{"formula": "Ti₂TcSi", "sg": "Fm3̄m", "xc": "DFT-r2SCAN", "theoretical density [g/cc]": 6.36, "decomposition energy (negative if stable) [meV atom⁻¹]": 206, "cohesive energy of the solid [eV/atom]": 5.62, "electronic DOS g(EF) [per eV per atom]": 0.90}
{"formula": "Na₄PuO₅", "sg": "I4/m", "xc": "DFT-r2SCAN", "volume [Å³/atom]": 12.8}
{"formula": "gamma-indium monoselenide", "xc": "DD-r2SCANH with spin-orbit coupling", "calculated bandgap energy [eV]": 1.54, "expt.": "band gap = 1.26 eV (300 K, Photoluminescence)"}
{"formula": "CuTeI", "sg": "P41", "xc": "r2SCAN+rVV10", "magnetization M [Bohr magnetons per atom]": 0.00}
{"formula": "monoclinic bismuth manganite", "sg": "C2/c", "xc": "r2SCAN+U", "theoretical density [g/cc]": 8.30, "decomposition energy (negative if stable) [meV atom⁻¹]": 22, "expt.": "BiMnO3 (perovskite): density = 8.43 g/cm³ (from unit-cell volume)"}
{"formula": "Li₃TaS₄", "sg": "I4̄2m", "xc": "r2SCANh", "ΔEf [eV/atom]": -1.29}
{"formula": "CuNiO₂", "sg": "R3̄m", "xc": "DFT-r2SCAN", "theoretical density [g/cc]": 6.21, "decomposition energy (negative if stable) [meV atom⁻¹]": 31, "cohesive energy of the solid [eV/atom]": 4.50, "electronic DOS g(EF) [per eV per atom]": 0.45}
{"formula": "Ag₂InGaTe₄", "sg": "I4̄", "xc": "r2SCAN+rVV10", "theoretical density [g/cc]": 5.95, "decomposition energy (negative if stable) [meV atom⁻¹]": 2, "cohesive energy of the solid [eV/atom]": 3.07}
{"formula": "MnSbO4", "sg": "I41md", "xc": "r2SCAN+U", "volume [Å³/atom]": 11.0}
{"formula": "RbPdCrF₆", "sg": "F4̄3m", "xc": "DFT-r2SCAN", "theoretical density [g/cc]": 4.34, "decomposition energy (negative if stable) [meV atom⁻¹]": 38, "cohesive energy of the solid [eV/atom]": 4.04}
{"formula": "PbSe (lead selenide)", "sg": "P6₃/mmc", "xc": "r2SCAN+rVV10", "theoretical density [g/cc]": 8.20, "cohesive energy of the solid [eV/atom]": 3.48, "expt.": "PbSe (Fm-3m): cohesive energy = 523 kJ/mol (heats of formation); PbSe (cubic, Fm-3m): density = 8.15 g/cm³"}
{"formula": "Ti2Nb2Cu3", "sg": "P6/mmm", "xc": "DFT-PBEsol", "magnetization M [Bohr magnetons per atom]": 0.00}
{"formula": "La₆Mn₄Co₉Sb", "sg": "I4/mcm", "xc": "DFT-r2SCAN", "calculated bandgap energy [eV]": 0.00}
{"formula": "B2 YPd", "xc": "DFT-r2SCAN", "volume [Å³/atom]": 21.4}
{"formula": "ScTiBe4", "sg": "F-43m", "xc": "DFT-PBE", "largest atomic magnetic moment [μ_B]": 0.69, "magnetisation μ0M [T]": 0.24, "spin polarization ratio at the Fermi energy (absolute value) [%]": 64, "energy of the lowest non-ferromagnetic order relative to the ferromagnetic state [meV per magnetic atom]": 33}
{"formula": "KRaBi", "sg": "F4̄3m", "xc": "r2SCAN+rVV10", "magnetization M [Bohr magnetons per atom]": 0.00}
{"formula": "Ba7NiIn2", "sg": "Imm2", "xc": "DFT-r2SCAN", "volume [Å³/atom]": 51.1}
{"formula": "RbLiAl₂Se₄", "sg": "P3₁", "xc": "HSEsol", "decomposition energy (negative if stable) [meV atom⁻¹]": 54}
{"formula": "PtBrCl", "sg": "Cm", "xc": "r2SCAN+D4", "volume [Å³/atom]": 25.4}
{"formula": "KFe(CN2)2", "sg": "I-42d", "xc": "DFT-r2SCAN", "theoretical density [g/cc]": 1.88, "decomposition energy (negative if stable) [meV atom⁻¹]": 54, "cohesive energy of the solid [eV/atom]": 5.16}
{"formula": "Rb₂SrCr₂O₈", "sg": "R3̄m", "xc": "DFT-r2SCAN", "volume [Å³/atom]": 15.9}
{"formula": "Fe₂Os(CN)₆", "sg": "P3̄1m", "xc": "DFT-r2SCAN", "theoretical density [g/cc]": 3.71, "decomposition energy (negative if stable) [meV atom⁻¹]": 223, "cohesive energy of the solid [eV/atom]": 5.94}
{"formula": "Sr₂NI (strontium nitride iodide)", "sg": "R3̄m", "xc": "diffusion Monte Carlo on cohesion (with LDA's fixed nodes)", "atomisation energy per atom calculated with diffusion QMC [eV/atom]": 3.71}
{"formula": "KMoBr₄", "sg": "P2/c", "xc": "r2SCAN+rVV10", "largest atomic magnetic moment [μ_B]": 2.15, "magnetisation μ0M [T]": 0.00, "energy of the lowest non-ferromagnetic order relative to the ferromagnetic state [meV per magnetic atom]": -2}
{"formula": "BaSr₃Nb₂Mo₂O₁₂", "sg": "P4̄", "xc": "r2SCAN+U", "ΔEf [eV/atom]": -3.02}
{"formula": "Li2TiTeO6", "sg": "R3", "xc": "DFT-r2SCAN", "magnetization M [Bohr magnetons per atom]": 0.00}
{"formula": "TaMnAs2F", "sg": "Ima2", "xc": "r2SCAN+rVV10", "largest atomic magnetic moment [μ_B]": 3.92, "magnetisation μ0M [T]": 0.00, "spin polarization ratio at the Fermi energy (absolute value) [%]": 0.0, "energy of the lowest non-ferromagnetic order relative to the ferromagnetic state [meV per magnetic atom]": -55}
{"formula": "RbBiF₆ (rubidium hexafluorobismuthate)", "sg": "R3̄m", "xc": "DFT-PBE", "theoretical density [g/cc]": 4.32, "decomposition energy (negative if stable) [meV atom⁻¹]": -203, "cohesive energy of the solid [eV/atom]": 3.49}
{"formula": "PaOF3", "sg": "Cmcm", "xc": "r2SCAN+rVV10", "ΔEf [eV/atom]": -3.98}
{"formula": "Ti₂O₃(SO₄)", "sg": "Pna2₁", "xc": "DFT-HSE06", "calculated bandgap energy [eV]": 5.22}
{"formula": "CsFeF3", "sg": "C2/c", "xc": "r2SCAN+U", "ΔEf [eV/atom]": -2.72}
{"formula": "LuAgSe₂", "sg": "I4₁md", "xc": "r2SCAN+D4", "ΔEf [eV/atom]": -1.33}